Computed values

cubic Ir2P (diiridium phosphide) in No. 225
functional: optB88-vdW
near-Fermi-level density of states (DOS, window half-width ≈ 0.4 eV): 0.333 states/eV per atom

LaAgPb5 in P4/mmm, Hf substituting for La, 1 in 4
functional: PBEsol
near-Fermi-level density of states (DOS, window half-width ≈ 0.4 eV): 0.554 states/eV per atom

monoclinic ordered Mg0.25Zn0.75O in No. 6
functional: rSCAN
computed VBM–CBM gap: 1.75 eV
lab value: Mg0.25Zn0.75O (alloy, P63mc): band gap = 3.83 eV (film, optical absorption)

monoclinic Ge2BiSbTe5 in No. 8
functional: r²SCAN
computed VBM–CBM gap: 0.19 eV

wurtzite aluminum nitride in No. 186, (10-10) slab, 8.1 Å thick
functional: PBEsol+D3(BJ)
remark: doubtful: it includes the strain energy of another functional's geometry
surface energy per unit area: 2.76 J m⁻²

monoclinic AlTaO4 (aluminum tantalate) in No. 12, (001) slab, 18.5 Å thick
functional: PBEsol
conduction band minimum below the vacuum level: 3.13 eV

triclinic AlIn6As7 in No. 1, Cd(In) (site 2 of 6), 1 in every 12 substituted
functional: PBEsol
computed energy gap between occupied and unoccupied states: 0.000 eV

rhombohedral Al2LuYO6 in No. 155
functional: PBE
harmonic average of the effective mass of holes over crystal directions: 0.890 m_e
highest Gamma-point phonon wavenumber of the calculated cell: 742.7 cm-1